Simulation summary

[DFT-PBEsol] MgHF (space group F-43m) (remark: without LO-TO splitting): highest optical phonon frequency at Γ = 1012 1/cm
[DFT-PBE] LiH2OCl (space group Cmcm) (remark: without LO-TO splitting): highest optical phonon frequency at Γ = 3380 1/cm
[MACE-MPA-0 (machine-learned potential)] MoS2 (molybdenum disulfide), 2D sheet, uniaxially strained by +1% along a shortest lattice vector (remark: without LO-TO splitting): highest optical phonon frequency at Γ = 445 1/cm
[DFT-PBEsol] Ga4N3Sb (space group Amm2) (remark: without LO-TO splitting): highest optical phonon frequency at Γ = 598 1/cm
[DFT-PBEsol] HfSnO4 (space group Cmmm), -1.2% uniaxial strain along [001] (remark: without LO-TO splitting): highest optical phonon frequency at Γ = 765 1/cm
[PW91] cubic BaF2 (space group Fm-3m), -2% biaxial strain in the (110) plane (remark: without LO-TO splitting): highest optical phonon frequency at Γ = 252 1/cm [experimental value: unstrained BaF2 (fluorite, Fm-3m): highest zone-centre phonon = 240.9 cm⁻¹ (single crystal, 300 K, Raman spectroscopy)]
[DFT-PBEsol] ZnHgTe2 (space group P3m1) (remark: without LO-TO splitting): highest optical phonon frequency at Γ = 174 1/cm
[r2SCAN+D3(BJ)-ATM] low quartz (silica), +3% isotropic strain within the (0001) plane (remark: without LO-TO splitting): highest optical phonon frequency at Γ = 1166 1/cm [experimental value: unstrained SiO2 (P3221): highest zone-centre phonon = 1157 cm⁻¹ (1.5 K, infrared reflectivity fit)]
[MACE-MPA-0 (machine-learned potential)] NbTaTl6O8 (space group Amm2) (remark: without LO-TO splitting): highest optical phonon frequency at Γ = 776 1/cm
[SevenNet-0 (machine-learned potential)] Ga2O2Se (space group I4/mmm) (remark: without LO-TO splitting): highest optical phonon frequency at Γ = 570 1/cm
[DFT (LDA)] B2 MgAu (space group Pm-3m) (remark: without LO-TO splitting): highest optical phonon frequency at Γ = 211 1/cm
[DFT-PBE] rock-salt hafnium carbide (space group Fm-3m), -1% isotropic strain within the (001) plane (remark: without LO-TO splitting): highest optical phonon frequency at Γ = 455 1/cm